Simulation summary

wurtzite CdTe (space group P6_3mc, hexagonal) by AM05 -> atomic volume 34.7 Å³ per atom [expt.: CdTe (F-43m): volume = 34.01 Å³/atom (diffraction)]
Co2Ni2Cu (space group R-3m), -1.5% biaxial strain in the (0001) plane by PET-OMat-S (machine-learned potential) -> atomic volume 10.8 Å³ per atom
zinc-blende ZnS (space group F-43m, cubic) by PBE -> atomic volume 20.2 Å³ per atom [expt.: volume = 19.78 Å³/atom (diffraction)]
rutile-type RuO2 by PBEsol -> atomic volume 10.3 Å³ per atom [expt.: volume = 10.45 Å³/atom (diffraction)]
Mn2BiBr (space group P3m1, trigonal) by RPBE -> atomic volume 26.5 Å³ per atom
HfSiO4 (space group F-43m, cubic) by PBE (remark: doubtful) -> atomic volume 23.5 Å³ per atom [expt.: HfSiO4 (I41/amd): volume = 10.73 Å³/atom (diffraction)]
WMoO6 (space group Cmm2, orthorhombic) by r2SCAN -> atomic volume 14.1 Å³ per atom
HfZrO4 (space group I41/a) by PBE -> atomic volume 11.4 Å³ per atom
NaSbTe2 (space group P3m1, trigonal) by BLYP -> atomic volume 43.9 Å³ per atom
GaBNAs (space group R3m, rhombohedral) by PBEsol -> atomic volume 12.7 Å³ per atom
Ti4CN3 (space group Pmmm), at 9 GPa by GFN1-xTB (tight binding) -> atomic volume 9.1 Å³ per atom
HfN (space group F-43m), -1.2% biaxial strain in the (001) plane by PW91 -> atomic volume 14.6 Å³ per atom [expt.: unstrained HfN (Fm-3m): volume = 11.53 Å³/atom (diffraction)]